Formula  Symmetry  System  Functional  Remark  Result  experiment
TiSnTe4  #10  -  r2SCAN+rVV10  -  Sn-site bond length averaged over the 6 nearest neighbours 2.958 Å  -
Co  Fm-3m  -  WC  -  density of states within about 0.2 eV of the Fermi energy 1.134 states/eV per atom; average Fermi velocity 3.775 10⁵ m/s; spin polarisation in the vicinity of the Fermi level -73.67 %; maximum local spin moment 1.691 μ_B  Co (cubic close-packed (fcc), nanocrystalline, Fm-3m): ordered moment 1.8 μB (film, 21.6 nm, for Co, 300 K, SQUID magnetometry)
Sn3Pt2  #11  -  BEEF-vdW  -  density of states within about 0.2 eV of the Fermi energy 0.410 states/eV per atom  -
NiAs-type aluminium arsenide  -  under biaxial strain of -2% in the (0001) plane  mBEEF  doubtful  strain energy per atom 9.188 meV/atom  -
ordered YTa0.5Nb0.5Pb  #115  -  MS1  -  mean atomic volume 24.3 Å³ per atom  -
CH3N3O2Se  #2  under 2 GPa  HSE06+D3(BJ)  -  calculated Eg 4.92 eV  -
Ba2LaTaO6  C2/m  +1% uniaxial strain along [100], other dimensions held  HSE  -  calculated Eg 5.08 eV  -
CuRu4  #71  -  r²SCAN  -  density of states within about 0.2 eV of the Fermi energy 1.004 states/eV per atom  -
Co3N (tricobalt nitride)  #182  ferromagnetic  DFT-LDA  -  density of states within about 0.2 eV of the Fermi energy 1.243 states/eV per atom; spin polarisation in the vicinity of the Fermi level -49.92 %; maximum local spin moment 0.904 μ_B  -
Sc2NaAsO6  #146  -  r²SCAN  -  me* 0.92 mₑ  -
LaSb2 (lanthanum diantimonide)  #65  with the lattice vectors of LaBi2  vdW-DF2  -  calculated Eg 0.00 eV  unstrained LaSb2 (Cmce): band gap 0 eV (a metal, no gap)
W2TiMoS8  P3m1  -0.8% biaxial strain in the (0001) plane  BEEF-vdW  -  strain energy per atom 2.017 meV/atom; half-trace of the in-plane stress tensor (compression negative) -1.924 GPa  -
Ge3Si2C  #156  -  GFN1-xTB (tight binding)  without LO-TO splitting  highest optical phonon frequency at Γ 487 cm^-1  -
Bi2PtCs2  #63  with the lattice vectors of Cs2PtSb2  r²SCAN  -  elastic-constant Debye temperature TD 96.53 K  -
CdB2O3F2  #157  -  rev-vdW-DF2  -  calculated Eg 2.76 eV  -
HfPtO4  Cmmm  started as Cmmm  RPA@r2SCAN  -  ΔE (vs. I41md phase) -18.09 meV/atom  -